| compound | space group | system | theory | result | experimental value |
|---|---|---|---|---|---|
| orthorhombic BaTiO<sub>3</sub> | - | - | DFT (LDA) | lattice constant a 3.935 Å; lattice constant b 5.605 Å; lattice constant c 5.616 Å; density 6.253 g/cm³; mean distance to the nearest neighbour 2.070 Å; shortest distance from O to its first shell of neighbours 1.878 Å | a = 3.99, b = 5.669, c = 5.682 Å (diffraction, on the paper's own axes); BaTiO3 (P4mm): density = 6.08 g/cm³ |
| Nb<sub>2</sub>RuCu | P4/mmm | -3% uniaxial strain along [001] | DFT (r2SCAN) | lattice constant a 3.046 Å; lattice constant c 6.625 Å; density 9.464 g/cm³; mean distance to the nearest neighbour 2.715 Å; shortest distance from Cu to its first shell of neighbours 2.714 Å; longest distance from Cu to its first shell of neighbours 3.046 Å | - |
| GeSi<sub>3</sub>O<sub>8</sub> | C2 | -1.6% biaxial strain in the (001) plane | DFT (PBEsol) | lattice constant a 7.001 Å; lattice constant b 6.996 Å; lattice constant c 6.996 Å; density 2.761 g/cm³; mean distance to the nearest neighbour 1.634 Å; shortest distance from Ge to its first shell of neighbours 1.741 Å | - |
| TiNbSi<sub>4</sub> | F222 | +0.8% uniaxial strain along [100] | DFT (PBEsol) | lattice constant a 4.815 Å; lattice constant b 8.240 Å; lattice constant c 8.569 Å; density 4.945 g/cm³; mean distance to the nearest neighbour 2.537 Å; shortest distance from Si to its first shell of neighbours 2.520 Å | - |
| Ba2SrTi3O9 | Amm2 | - | DFT (PBEsol) | lattice constant a 3.935 Å; lattice constant b 5.607 Å; lattice constant c 16.84 Å; density 5.809 g/cm³; mean distance to the nearest neighbour 2.070 Å | - |
| SnSi2 | I-4m2 | -0.8% biaxial strain in the (110) plane | DFT (r2SCAN) | lattice constant a 4.104 Å; lattice constant c 17.37 Å; density 3.970 g/cm³; mean distance to the nearest neighbour 2.486 Å; shortest distance from Sn to its first shell of neighbours 2.560 Å; longest distance from Sn to its first shell of neighbours 2.569 Å | - |
| alpha-Ga<sub>2</sub>O<sub>3</sub> | - | +1% uniaxial strain along [0001] | DFT (r2SCAN) | lattice constant a 4.987 Å; lattice constant c 13.61 Å; density 6.372 g/cm³; mean distance to the nearest neighbour 1.935 Å; shortest distance from O to its first shell of neighbours 1.935 Å; longest distance from O to its first shell of neighbours 2.079 Å | unstrained Ga2O3 (α (corundum type), R-3c): a = 4.979, c = 13.429 Å (297 K, X-ray diffraction); unstrained Ga2O3 (α, R-3c): density = 6.46 g/cm³ |
| NbWSi4 | C2/m | +0.75% uniaxial strain along [010] | DFT (PBE) | lattice constant a 8.659 Å; lattice constant b 3.279 Å; lattice constant c 6.497 Å; density 7.551 g/cm³; mean distance to the nearest neighbour 2.655 Å; shortest distance from W to its first shell of neighbours 2.651 Å | - |
| In<sub>5</sub>GaSb<sub>6</sub> | Pm | -1.2% uniaxial strain along [010] | DFT (PBEsol) | lattice constant a 7.934 Å; lattice constant b 4.529 Å; lattice constant c 11.20 Å; density 5.672 g/cm³; mean distance to the nearest neighbour 2.762 Å; shortest distance from In to its first shell of neighbours 2.796 Å | - |
| TaNbO<sub>5</sub> | P2<sub>1</sub>/m | - | DFT (PBEsol) | lattice constant a 3.900 Å; lattice constant b 3.832 Å; lattice constant c 12.96 Å; density 6.069 g/cm³; mean distance to the nearest neighbour 1.888 Å; β of the conventional cell 90.11 ° | - |
| Zr2Ta5C7 | C2/m | +0.8% uniaxial strain along [001] | DFT (PBEsol) | lattice constant a 10.53 Å; lattice constant b 3.177 Å; lattice constant c 9.613 Å; density 12.16 g/cm³; mean distance to the nearest neighbour 2.227 Å; shortest distance from Zr to its first shell of neighbours 2.279 Å | - |
| RuCo<sub>2</sub>Si<sub>6</sub> | P-3m1 | - | DFT (PBEsol) | lattice constant a 3.775 Å; lattice constant c 9.647 Å; density 5.404 g/cm³; mean distance to the nearest neighbour 2.288 Å | - |
| calcite-type CoCO<sub>3</sub> | - | spins ferromagnetic | DFT (PBE) | lattice constant a 4.692 Å; lattice constant c 15.01 Å; density 4.143 g/cm³; mean distance to the nearest neighbour 1.463 Å | CoCO3 (R-3c): a = 4.662, c = 14.955 Å (powder, X-ray diffraction); CoCO3 (calcite type (cobalticalcite), R-3c): density = 4.2159 g/cm³ (299 K, X-ray diffraction) |
| NbW<sub>3</sub>S<sub>8</sub> | Cm | - | r2SCAN+D3(BJ) | lattice constant a 11.15 Å; lattice constant b 6.440 Å; lattice constant c 6.317 Å; density 6.896 g/cm³; mean distance to the nearest neighbour 2.410 Å; β of the conventional cell 107.1 ° | - |
| Sb<sub>4</sub>Se<sub>3</sub>Te<sub>3</sub> | Pmn2<sub>1</sub> | -0.5% biaxial strain in the (010) plane | PBE+D3(BJ) | lattice constant a 4.093 Å; lattice constant b 12.16 Å; lattice constant c 11.52 Å; density 6.406 g/cm³; mean distance to the nearest neighbour 2.787 Å; shortest distance from Sb to its first shell of neighbours 2.646 Å | - |
| PtPdSi<sub>4</sub> | R-3m | - | DFT (PBE) | lattice constant a 4.358 Å; lattice constant c 17.10 Å; density 7.330 g/cm³; mean distance to the nearest neighbour 2.520 Å; shortest distance from Pt to its first shell of neighbours 2.518 Å; longest distance from Pt to its first shell of neighbours 2.603 Å | - |